Crystal; Space group; Theory; Computed band gap [eV]; observed
CaNb2N2; P-3m1; r2SCAN; 0.00; -
Fe2RuO3Cl4; Immm; r2SCAN+U+rVV10; 0.74; -
Au3NbTe4; P-43m; HSE06; 1.57; -
Na15Lu15Cd2O32; C2; HSE06; 4.70; -
Fr2CdNiF6; P63/mmc; r2SCAN+U; 4.23; -
Ti2VRh3As3; I-4m2; PBE; 0.00; -
Ta5ReB4; P4/m; PBE; 0.00; -
CaAl2S4; I-4; HSE06; 5.11; CaAl2S4 (Fddd): optical gap = 4.83 eV (at 13 K, by optical absorption, on a single crystal)
ordered Cs0.5Na2.5As; P-3m1; r2SCAN+rVV10; 0.00; -
Ta3Ni3OsB; Cmcm; PBE; 0.00; -
manganese chromite; Fd-3m; r2SCAN; 2.20; band gap = 2.5 eV (single crystal, 10 K, optical conductivity onset from reflectivity)
příbramite (copper antimony diselenide); -; HSE06; 0.88; band gap = 1.04 eV (powder, diffuse reflectance)